Calculated properties

| Compound | Space group | Case | Theory | Remark | Result | observed |
|---|---|---|---|---|---|---|
| Bi3SbTe6 | P21/m | - | r²SCAN+D4 | - | crystal density 6.99 g/cm³; signed distance to the hull of all other phases (positive above) 40 meV atom⁻¹ | - |
| TaSi | Immm | (101)-oriented surface | DFT (r2SCAN) | - | electron work function 3.34 eV | - |
| CrB-type tantalum monoboride | - | - | RPA on RPBE's orbitals, for r²SCAN+rVV10's lowest face | - | surface formation energy calculated within the random-phase approximation (RPA) 3.62 J m⁻² | - |
| Zr6Pb2O | P4/mnc | (100) surface | DFT (r2SCAN) | - | electron work function 3.35 eV | - |
| Cu2CdSiTe2S2 | C2 | - | an optimally tuned hybrid (PBE-based, with a spin-orbit correction) | - | calculated Eg,dir − Eg,fund (OT hybrid functional) 0.00 eV | - |
| BaTm2S4 | Pnma | - | DFT (r2SCAN) | 4f moments left out | magnetic moment 0.00 μB/atom | - |
| Hf4Al3C6 | P63/mmc | - | DFT (r2SCAN) | - | ΔE for the lowest-energy site swap of two unlike atoms 3.03 eV | - |
| Y2(CN2)3 (yttrium carbodiimide) | C2/m | interstitial F | DFT (r2SCAN) | - | volume change on inserting one F atom -1.9 Å^3; net cell magnetic moment change ΔM for one added F atom 1 Bohr magnetons | - |
| Ca3V2O8 (calcium orthovanadate) | P-1 | spin polarization neglected | DFT (r2SCAN) | - | crystal density 3.54 g/cm³; cohesion energy 6.04 eV atom⁻¹ | Ca3V2O8 (II, trigonal, R3c): density 3.177 g/cm³ (X-ray) |
| Sc2Zr | C2/m | (20-1)-oriented surface | DFT (r2SCAN) | - | electron work function 3.89 eV | - |
| rhombohedral FeF3 | R-3c | (11-20) surface | r²SCAN+U | - | E_surf 0.77 J m⁻² | - |
| Sb4Te3Se3 | Cm | - | evGW0 from r²SCAN | - | evGW0 direct band gap 0.33 eV | - |
| Sr3MnTi2O9 | P-3m1 | (01-12)-oriented surface | r²SCAN+U | with the H2O split | energy change upon H2O adsorption on a metal or metalloid ion -1.33 eV; relative energy of adsorption ΔEad(CO) − ΔEad(H2O) at a surface metal or metalloid ion 0.96 eV | - |
| LiCoGa5 | P4/mbm | - | DFT (r2SCAN) | - | magnetic moment 0.00 μB/atom | - |
| Cd2UO5 | C2/c | neutral O vacancy | DFT (r2SCAN) | - | change in total cell magnetization due to one vacancy 2 Bohr magnetons | - |
| GaAlAsP | R3m | - | r²SCAN+rVV10 | - | cell volume per atom 21.4 Å3/atom | - |
| SnGe3O8 | Immm | - | hybrid DFT (HSE06) | - | electron Fermi-surface complexity factor calculated with the HSE06 hybrid functional 1; smallest principal electron effective mass (HSE06) 0.23 m_e; maximum eigenvalue of the electron effective mass tensor at the HSE06 level 0.31 m_e; assured electron complexity factor (HSE06) 1; assured HSE06 electron DOS effective mass 0.26 m_e; minimum direct CB1–CB2 splitting near the CBM (HSE06, up to 5 eV) 3.11 eV | - |
| Er3SbTe2 | Immm | - | DFT (r2SCAN) | - | cell volume per atom 28.5 Å3/atom | - |
| Na3InO3 | P-1 | - | hybrid DFT (HSE06) | - | calculated band-gap energy 3.05 eV | - |
| Hf2Ni | C2/m | - | DFT (r2SCAN) | - | crystal density 12.68 g/cm³; signed distance to the hull of all other phases (positive above) 28 meV atom⁻¹; cohesion energy 6.10 eV atom⁻¹; DOS at EF 0.86 per eV per atom | - |
| Sc4ZrO | R-3m | - | DFT (r2SCAN) | - | G 49 GPa; Young's modulus E 122 GPa | - |
| CuPN2 | I-42d | - | r²SCAN+rVV10 | - | magnetic moment 0.00 μB/atom | - |
| CaBe2N2 | I4/mcm | - | DFT (r2SCAN) | - | cell volume per atom 10.5 Å3/atom | volume 10.64 Å³/atom (diffraction) |
| HfFe6Ge4Si2 | P6/mmm | - | DFT (r2SCAN) | - | bulk modulus B 154 GPa | - |